{"compound": "Hf4S5Te3", "space_group": "Pm", "system": "+1.6% uniaxial strain along [100]", "method": "rVV10", "density of states within about 0.4 eV of the Fermi level [states/eV per atom]": 0.174, "energy relative to the unstrained cell [meV/atom]": 1.965, "uniaxial stress, positive in tension [GPa]": 1.492}
{"compound": "Ag2 Au2 Sn1", "space_group": "Cm, no. 8", "method": "r2SCAN", "density of states within about 0.4 eV of the Fermi level [states/eV per atom]": 0.276, "highest zone-centre vibration of the computed cell [cm⁻¹]": 130.8, "energy of mixing from Ag4Sn and Au4Sn in the I4/m structure [meV/atom]": -46.43}
{"compound": "La1 Nb2 Ru3", "space_group": "P4/mmm, no. 123", "method": "HSE06", "density of states within about 0.4 eV of the Fermi level [states/eV per atom]": 0.446}
{"compound": "In2CuGa3O6", "space_group": "C2/m", "system": "-1.5% biaxial strain in the (001) plane", "method": "HSE06", "density of states within about 0.4 eV of the Fermi level [states/eV per atom]": 0.164, "energy relative to the unstrained cell [meV/atom]": 5.591, "mean in-plane stress, positive in tension [GPa]": -5.006}
{"compound": "Ag3 Au3 Ca2 Ga4", "space_group": "Imm2, no. 44", "method": "vdW-DF3-opt2", "density of states within about 0.4 eV of the Fermi level [states/eV per atom]": 0.352, "energy of mixing from CaAg3Ga2 and CaAu3Ga2 in the Cmmm structure [meV/atom]": -20.25}
{"compound": "Ba1 Ge1 Mg2 Si1 Sr1", "space_group": "Imm2, no. 44", "method": "optB88-vdW", "density of states within about 0.4 eV of the Fermi level [states/eV per atom]": 0.155}
{"compound": "C6 Si5 Ta1", "space_group": "P3m1, no. 156", "method": "PBEsol", "density of states within about 0.4 eV of the Fermi level [states/eV per atom]": 0.214}
{"compound": "Ag1 Pd1", "space_group": "Pmma, no. 51", "method": "HSE06", "density of states within about 0.4 eV of the Fermi level [states/eV per atom]": 0.306}
{"compound": "Ag1 Ba1 Ge3", "space_group": "Fmm2, no. 42", "method": "MS2", "density of states within about 0.4 eV of the Fermi level [states/eV per atom]": 0.292}
{"compound": "Zn9AlGa2", "space_group": "P-1", "method": "PBEsol", "density of states within about 0.4 eV of the Fermi level [states/eV per atom]": 0.278, "highest zone-centre vibration of the computed cell [cm⁻¹]": 282.3, "energy of mixing from Zn3Al and Zn3Ga in the C2/m structure [meV/atom]": -1.105}
{"compound": "Hf1 Mg2 Zn2 Zr7", "space_group": "I4mm, no. 107", "method": "rVV10", "density of states within about 0.4 eV of the Fermi level [states/eV per atom]": 0.947}
{"compound": "In3 Ni3 Rh3 Sc1 Y2", "space_group": "Imm2, no. 44", "system": "(010) biaxial strain, ε = -0.5%", "method": "PBEsol", "density of states within about 0.4 eV of the Fermi level [states/eV per atom]": 0.653, "energy relative to the unstrained cell [meV/atom]": 0.522, "mean in-plane stress, positive in tension [GPa]": -1.027}
{"compound": "B1 Fe6 Ge2", "space_group": "P-62m, no. 189", "method": "HISS", "remark": "doubtful: the cell isn't fully relaxed", "density of states within about 0.4 eV of the Fermi level [states/eV per atom]": 0.247, "spin polarisation near the Fermi level [%]": 8.87, "largest spin moment on one atom [μB]": 3.078}
{"compound": "Nb1 Ni2", "space_group": "Cmcm, no. 63", "method": "r2SCAN+SOC", "density of states within about 0.4 eV of the Fermi level [states/eV per atom]": 0.596}
{"compound": "Au2 Cd1 Ge1 Te4", "space_group": "I-4, no. 82", "method": "PBEsol+D3(BJ)", "density of states within about 0.4 eV of the Fermi level [states/eV per atom]": 0.212}
{"compound": "Au1 La1 Mg1 Zn1", "space_group": "Imm2, no. 44", "method": "BEEF-vdW", "density of states within about 0.4 eV of the Fermi level [states/eV per atom]": 0.609}
{"compound": "Ag3 Li1 Pd2 Y6", "space_group": "I4mm, no. 107", "method": "LDA", "density of states within about 0.4 eV of the Fermi level [states/eV per atom]": 0.773}
{"compound": "Ag1 Au1 Zn2 Zr2", "space_group": "Amm2, no. 38", "method": "HSE06", "density of states within about 0.4 eV of the Fermi level [states/eV per atom]": 0.468, "energy of mixing from ZrAgZn and ZrAuZn in the P-6m2 structure [meV/atom]": -0.386}
{"compound": "As1 Bi1 Fe4", "space_group": "Imma, no. 74", "method": "r2SCAN", "density of states within about 0.4 eV of the Fermi level [states/eV per atom]": 0.471, "spin polarisation near the Fermi level [%]": -24.79, "largest spin moment on one atom [μB]": 2.968}
{"compound": "Rh3 Sr2 Zn1", "space_group": "R-3m, no. 166", "method": "HSE06", "density of states within about 0.4 eV of the Fermi level [states/eV per atom]": 0.404}
{"compound": "Ge1 V5", "space_group": "Cmmm, no. 65", "method": "PBEsol", "density of states within about 0.4 eV of the Fermi level [states/eV per atom]": 0.985}
{"compound": "N2 V1 W1", "space_group": "P-62m, no. 189", "method": "PBEsol", "density of states within about 0.4 eV of the Fermi level [states/eV per atom]": 0.483, "shear modulus (Hill average) [GPa]": 251.4, "Young's modulus (Hill average) [GPa]": 620.5, "highest zone-centre vibration of the computed cell [cm⁻¹]": 701.4, "Poisson's ratio (Hill average)": 0.234, "longitudinal speed of sound in a polycrystal [km/s]": 7.838}
{"compound": "Ag10PtAu", "space_group": "Fmmm", "system": "+3% biaxial strain in the (100) plane, other dimensions held", "method": "r2SCAN", "density of states within about 0.4 eV of the Fermi level [states/eV per atom]": 0.275, "energy relative to the unstrained cell [meV/atom]": 21.98, "mean in-plane stress, positive in tension [GPa]": 6.311}
{"compound": "Hg3 Mg3 O8 Zn2", "space_group": "P4mm, no. 99", "system": "lattice parameters set to Mg3Cd3Zn2O8 values", "method": "LDA", "density of states within about 0.4 eV of the Fermi level [states/eV per atom]": 0.084}
{"compound": "Nb1 Pd8 Ti3", "space_group": "C2/m, no. 12", "method": "LDA (VWN)", "density of states within about 0.4 eV of the Fermi level [states/eV per atom]": 0.653}
{"compound": "NaAg3Li2Sb2", "space_group": "P3m1", "method": "HSE06", "density of states within about 0.4 eV of the Fermi level [states/eV per atom]": 0.035}
{"compound": "Ti7MnGe4", "space_group": "C2/m", "system": "+1.6% biaxial strain in the (001) plane, other dimensions held", "method": "LDA", "density of states within about 0.4 eV of the Fermi level [states/eV per atom]": 0.760}
{"compound": "Ge3 Si1 Ta4 Ti4", "space_group": "Amm2, no. 38", "method": "rev-vdW-DF2", "density of states within about 0.4 eV of the Fermi level [states/eV per atom]": 0.629}
{"compound": "G-phase MnAl12", "method": "MGGAC", "density of states within about 0.4 eV of the Fermi level [states/eV per atom]": 0.230}
{"compound": "CrB-type ScSi", "space_group": "Cmcm, no. 63", "method": "r2SCAN", "density of states within about 0.4 eV of the Fermi level [states/eV per atom]": 0.490}
{"compound": "eta-Mn3N2", "system": "(001) biaxial strain, ε = +3%", "measured": "unstrained Mn3N2 (I4/mmm): ordered moment = 3.4 μB (for Mn, 11 K, neutron powder diffraction)", "method": "r2SCAN+rVV10", "density of states within about 0.4 eV of the Fermi level [states/eV per atom]": 0.270, "largest spin moment on one atom [μB]": 3.615, "energy relative to the unstrained cell [meV/atom]": 17.78, "mean in-plane stress, positive in tension [GPa]": 8.749}
{"compound": "Au1 In1 Pd4", "space_group": "P-1, no. 2", "method": "optB88-vdW", "density of states within about 0.4 eV of the Fermi level [states/eV per atom]": 0.601}